Formation energy, by material and method

GdFe3 (R-3m)
- calculated, DFT-PBEsol: -0.001 eV/atom
- calculated, PET-OMat-S (machine-learned potential): -0.001 eV/atom
- expt.: -37.2 kJ/mol, or -0.0964 eV per atom (formation enthalpy, at 298 K, by solution calorimetry)
- expt.: -37.2 kJ/mol, or -0.09639 eV/atom (formation enthalpy, 298 K, solution calorimetry in molten Al)

Cu3Au-type Pt3Sn
- calculated, hybrid DFT (HSE06): -0.55 eV/atom
- calculated, DFT-PBE: -0.375 eV/atom
- calculated, DFT (r2SCAN): -0.393 eV/atom
- calculated, DFT-PBEsol: -0.403 eV/atom
- calculated, DFT (LDA): -0.39 eV/atom
- expt.: -200.8 kJ/mol, or -0.5204 eV/atom (formation enthalpy, 298 K, direct calorimetry)

wurtzite GaN
- calculated, DFT (r2SCAN): -0.653 eV/atom
- calculated, DFT (LDA): -0.808 eV/atom
- calculated, revTPSS: -0.477 eV/atom
- calculated, DFT-PBE: -0.46 eV/atom
- calculated, hybrid DFT (HSE06): -0.559 eV/atom
- expt.: -37.7 kcal/mol, or -0.817 eV/atom (formation enthalpy, standard heat of formation extracted from N2 equilibrium pressure curve, equilibrium N2 pressure)
- expt.: -160 kJ/mol, or -0.85 eV/atom (formation enthalpy)

C2H6O2S (Cmcm)
- calculated, SevenNet-0+D3(BJ) (machine-learned potential): -0.556 eV/atom
- calculated, rVV10: -0.498 eV/atom
- calculated, r²SCAN+rVV10: -0.491 eV/atom
- calculated, r²SCAN+D3(BJ): -0.518 eV/atom
- calculated, r²SCAN+D4: -0.486 eV/atom
- expt.: -449.8 kJ/mol, or -0.4238 eV/atom (formation enthalpy, quoted from NIST WebBook)

B20 PtGa
- calculated, DFT (r2SCAN): -0.676 eV/atom
- calculated, DFT-PBEsol: -0.664 eV/atom
- calculated, the RPA on formation and cohesion (on r²SCAN's orbitals): -0.7 eV/atom
- calculated, DFT-PBE: -0.627 eV/atom
- calculated, DFT (LDA): -0.665 eV/atom
- expt.: -115 kJ/mol, or -0.594 eV per atom (formation enthalpy, give or take 0.024, by direct synthesis calorimetry)
- expt.: -114.6 kJ/mol, or -0.5939 eV/atom (formation enthalpy, 298 K, direct synthesis calorimetry)

Ni2Ge (Pnma)
- calculated, DFT-PBE: -0.298 eV/atom
- calculated, the RPA on formation and cohesion (on PBEsol's orbitals): -0.28 eV/atom
- calculated, DFT (LDA): -0.375 eV/atom
- calculated, DFT (r2SCAN): -0.258 eV/atom
- calculated, DFT-PBEsol: -0.37 eV/atom
- expt.: -111 kJ/mol, or -0.383 eV/atom (formation enthalpy)
- expt.: -26.3 kcal/mol, or -0.38 eV/atom (formation enthalpy, 298 K)
- expt.: -110.1 kJ/mol, or -0.3804 eV/atom (formation enthalpy)

EuSe (Fm-3m)
- calculated, MACE-MPA-0 (machine-learned potential): -2.068 eV/atom
- calculated, DFT-PBEsol: -2.089 eV/atom
- expt.: -392.5 kJ/mol, or -2.034 eV/atom (formation enthalpy)

rhombohedral Ni3Se2
- calculated, N12: -0.328 eV/atom
- calculated, DFT-PBE: -0.263 eV/atom
- calculated, DFT (LDA): -0.322 eV/atom
- calculated, WC: -0.157 eV/atom
- calculated, DFT (r2SCAN): -0.289 eV/atom
- expt.: -179.5 kJ/mol, or -0.3721 eV/atom (formation enthalpy, 298.15 K, direct reaction calorimetry)

SiO2 (Fd-3m)
- calculated, hybrid DFT (HSE06): -2.921 eV/atom
- calculated, MACE-MPA-0+D3(BJ) (machine-learned potential): -2.962 eV/atom
- calculated, DFT (LDA): -3.127 eV/atom
- calculated, DFT-PBEsol: -2.852 eV/atom
- calculated, DFT (r2SCAN): -2.996 eV/atom
- expt.: -905.49 kJ/mol, or -3.1283 eV/atom (formation enthalpy, β-cristobalite, 298 K)
- expt.: -905.5 kJ/mol, or -3.128 eV/atom (formation enthalpy, high cristobalite, 298 K)
- expt.: -216.1 kcal/mol, or -3.124 eV/atom (formation enthalpy, β-cristobalite, 298 K)

rutile GeO2 (P42/mnm)
- calculated, PBE0: -1.7 eV/atom
- calculated, DFT (LDA): -2.024 eV/atom
- calculated, DFT-PBE: -1.587 eV/atom
- calculated, DFT-PBEsol: -1.761 eV/atom
- calculated, DFT (r2SCAN): -1.818 eV/atom
- expt.: -580.1 kJ/mol, or -2.004 eV/atom (formation enthalpy, 298.15 K)
- expt.: -580.2 kJ/mol, or -2.0045 eV/atom (formation enthalpy, crII, 298.15 K)
- expt.: -138.7 kcal/mol, or -2.005 eV/atom (formation enthalpy, tetragonal, 298 K)

Na2Si2O5 (P21/c)
- calculated, DFT (r2SCAN): -2.728 eV/atom
- expt.: -2473.6 kJ/mol, or -2.8486 eV/atom (formation enthalpy, monoclinic, 298 K)
- expt.: -589.8 kcal/mol, or -2.842 eV/atom (formation enthalpy, β, 298 K, form stable up to 951 K)

BaMg(CO3)2 (R-3m)
- calculated, DFT-PBE: -2.152 eV/atom
- calculated, DFT-PBEsol: -2.253 eV/atom
- calculated, PBEsol+D3(BJ): -2.299 eV/atom
- calculated, hybrid DFT (HSE06): -2.238 eV/atom
- calculated, DFT (r2SCAN): -2.328 eV/atom
- expt.: -2351 kJ/mol, or -2.437 eV/atom (formation enthalpy, powder, 298.15 K, temperature dependence of the solubility product)